Simulation summary

NbRu₂Fe (space group #123) by SevenNet-0 (machine-learned potential) → incompressibility 192 GPa
Ca2MgSi2O7 (space group P-421m) by SCAN → calculated lowest direct band-gap energy E_dir 5.560 eV
Ga2AlNAs2 (space group P-3m1), on the lattice of In2AlNAs2 by HSE12 → calculated Eg 0.0 eV
La2NiO4 (space group Cmce), at 10 GPa by r²SCAN (remark: doubtful) → V/N 13 Å³ per atom; vs experiment: La2NiO4 (Cmce) at ambient pressure: volume 13.39 Å³/atom (diffraction)
La2Sc4Sb2S (space group Cm) by r²SCAN → ⟨d⟩ from the Sb site to its 8 NNs 3.097 Å
Al₄NAsSb₂ (space group #156) by GGA-PBEsol → formation enthalpy -0.1 eV atom⁻¹
CoNiAgAl₃ (space group #139), I4/mmm chemical order, 100% hetero-pairs by TM (remark: doubtful: it includes the strain energy of another functional's geometry) → formation enthalpy -0.4 eV atom⁻¹
MnFe₂Ni (space group #123), biaxially strained by +1.6% in the (001) plane, cell otherwise fixed by vdW-DF-cx (remark: doubtful) → mean density of states in a window of roughly ±0.2 eV centred on EF 1.082 states/eV per atom, average vF 3.008 10⁵ m/s, degree of spin polarisation around EF 10.18 %, largest single-site spin moment (m_max) 1.943 μ_B